1. CoCr5(100) surface [Cmmm], film thickness 7.9 Å: MEAM (force field) surface energy σ 1.9 J/m2
2. HfTi2Al4 [I4/mmm]: PET-OMAD-S (machine-learned potential) elastic stiffness constant C44 65.70 GPa, Poisson's ratio (Voigt–Reuss–Hill average) 0.242, longitudinal wave speed cL in a polycrystal 5.905 km s⁻¹, vt (polycrystal) 3.446 km s⁻¹, Debye temperature from elastic wave velocities 445.1 K
3. RuV2Ti [F-43m]: PET-OMAD-S (machine-learned potential) bulk modulus B 195 GPa
4. PbTe3(100) surface [P4/nmm], film thickness 6.7 Å: r2SCAN meta-GGA (remark: doubtful) density of states within about 0.2 eV of the Fermi energy 0.307 states/eV per atom
5. GaSF [Pnnm], 2D sheet, 4-layer slab: r²SCAN+D3(BJ) valence band maximum below the vacuum level 8.7 eV
6. Cu2GeS3 [Cmc2_1], silicon replacing germanium (Si_Ge), site fraction 1/6: SevenNet-l3i5 (machine-learned potential) substitution energy E_sub -0.7 eV
7. Ti10Si7 [P-31m], neutral titanium vacancy defect (Vac_Ti) (site 2 of 3), in the silicon-rich limit, using a cell of 34 atoms: r2SCAN meta-GGA defect formation energy 1.8 eV
8. Pt3Ca4 [R-3m], neutral calcium vacancy defect (Vac_Ca) (5-fold site), in the platinum-rich limit, using a cell of 28 atoms: N12 (remark: doubtful: it includes the strain energy of another functional's geometry) defect formation energy 0.9 eV
9. Al4TaTi(010) surface [Cmcm], film thickness 18.2 Å: HSE06 hybrid DFT (remark: doubtful: it includes the strain energy of another functional's geometry) surface energy σ 1.9 J/m2
10. SnSiGe2 [P-4m2], neutral Ge-on-Si antisite, 32-atom cell, from the pure elements: SCAN+rVV10 (remark: doubtful: it includes the strain energy of another functional's geometry) defect formation energy -0.1 eV
11. VAl2O5 [Cmcm]: N12 net spin moment 0.1 μB per atom
12. In2CuAsTe2 [I-4m2], neutral arsenic vacancy defect (Vac_As), cell size N_atoms = 30: r2SCAN meta-GGA mean outward NN displacement Δr around the defect -0.375 Å, greatest distance moved by any host atom 0.376 Å
13. Ru2TaMg [Fm-3m], hafnium replacing tantalum (Hf_Ta), doped with 12.5% hafnium: LAK density of states within about 0.4 eV of the Fermi energy 0.754 states/eV per atom
14. Hg3Cd3S5Te [P3m1], gallium replacing mercury (Ga_Hg) (site 3 of 3), site fraction 1/9: r2SCAN meta-GGA a-axis length 4.260 Å, cell parameter along the c axis 20.66 Å, mean distance between the dopant and its 4 nearest neighbours 2.334 Å, relative change in volume per atom -0.517 %
15. PtRu6Ta5 [Immm]: MACE-MPA-0 (machine-learned potential) average volume per atom 16 Å^3/atom
16. MoWTaTi [F-43m]: HSE06 hybrid DFT density of states within about 0.4 eV of the Fermi energy 0.978 states/eV per atom
17. Zr2Co2Au [P4/mbm], (100) surface, 6.9 Å film: r2SCAN meta-GGA density of states within about 0.2 eV of the Fermi energy 0.858 states/eV per atom
18. SnHfS3Te [Cm]: r²SCAN+D3(BJ) a-axis length 25.43 Å, cell length b 3.753 Å, cell parameter along the c axis 6.455 Å
19. InLaMgSr, film with its surfaces parallel to the (110) planes, thickness: approx. 14 Å: HSE06 hybrid DFT vacuum work function 3.2 eV
20. Cd3HgS2Se2 [R3m], (11-20) surface, 10.5 Å film: DFT (PBEsol) surface energy σ 0.3 J/m2
21. ZnIr3Ru2(101) surface [P4/mmm], film thickness 13.1 Å: BLYP vacuum work function 4.4 eV
22. SrNi4Sn2, (101) film, about 8 Å thick, with Cu for the outermost Ni: HSE06 hybrid DFT density of states within about 0.2 eV of the Fermi energy 0.406 states/eV per atom
23. Al5In2Sb7 [I-4m2], neutral antimony vacancy defect (Vac_Sb) (site 4 of 4), 28-atom supercell, referenced to the pure elements: DFT (PBEsol) defect formation energy 2.8 eV
24. PtRhMo(110) surface [I4mm], film thickness 3.9 Å: BEEF-vdW vacuum work function 5.1 eV
25. SnFe5(10-10) surface [P-3m1], film thickness 3.5 Å: DFT-LDA net spin moment 2.3 μB per atom
26. VTiS4 [I4_1md]: MACE-MPA-0 (machine-learned potential) (remark: doubtful: the cell and its end members may not have kept one structure) mixing energy relative to TiS2 and VS2 in the P42/mnm structure 22.49 meV/atom
27. GdS2 [P2_1/c]: DFT (PBEsol) a-axis length 7.867 Å, cell length b 3.881 Å, cell parameter along the c axis 7.757 Å [measured: a = 7.926 Å (diffraction, on the paper's own axes)]
28. Al [Immm], substitutional niobium dopant (Nb_Al), site fraction 1/48: HSE06 hybrid DFT (remark: doubtful) substitution energy E_sub -1.2 eV
29. Ca3AuSn3Ge2 [P-62m], (10-10) surface, 19.6 Å film: r2SCAN meta-GGA density of states within about 0.2 eV of the Fermi energy 0.350 states/eV per atom
30. pyrochlore In2Ge2O7, platinum replacing indium (Pt_In), site fraction 1/8: r2SCAN meta-GGA total spin moment ms of the cell 1 Bohr magnetons, largest local magnetic moment (spin contribution) 0.548 Bohr magnetons
31. SrY2Ni4Ga2 [C2/m], (010) surface, 6.1 Å film: MACE-MPA-0 (machine-learned potential) surface energy σ 1.2 J/m2
32. Ta2Si [I4/mcm], molybdenum replacing silicon (Mo_Si), site fraction 1/8: HSE06 hybrid DFT substitution energy E_sub 3.2 eV